Simulation summary

Crystal & Symmetry & Case & Method & Remark & Computed E$_{g}$ [eV] & lab value \\
\hline
ordered Mg$_{0.5}$Zn$_{0.5}$In$_{2}$O$_{4}$ & F-43m & - & mBJ & - & 3.6 & - \\
Ni1 Se1 & P6$_{3}$mc & - & DFT (PBEsol) & - & 0.0 & - \\
Cd6 S3 Se1 Te2 & P3m1 & +1.5% biaxial strain in the (0001) plane & DFT (PBE) & doubtful: the gap is so narrow that the bands may be crossed or inverted & 0.1 & - \\
ordered In$_{0.5}$GaAl$_{0.5}$O$_{3}$ & R3 & -4.5% uniaxial strain along [1-100] & RPBE+D3 & - & 2.5 & - \\
Ba2 O6 Pb1 Zr1 & P4/mmm & at 2.5 GPa & HSE06 hybrid DFT & - & 1.7 & - \\
HfZr2TiO8 & P-4m2 & at 8 GPa & DFT (PBEsol) & - & 2.3 & - \\
chalcopyrite AgGaSe$_{2}$ & I-42d & - & RPBE+D3 & - & 0.5 & band gap 1.83 eV \\
Hf5 N7 Zr2 & C2/m & - & vdW-DF-cx & - & 0.0 & - \\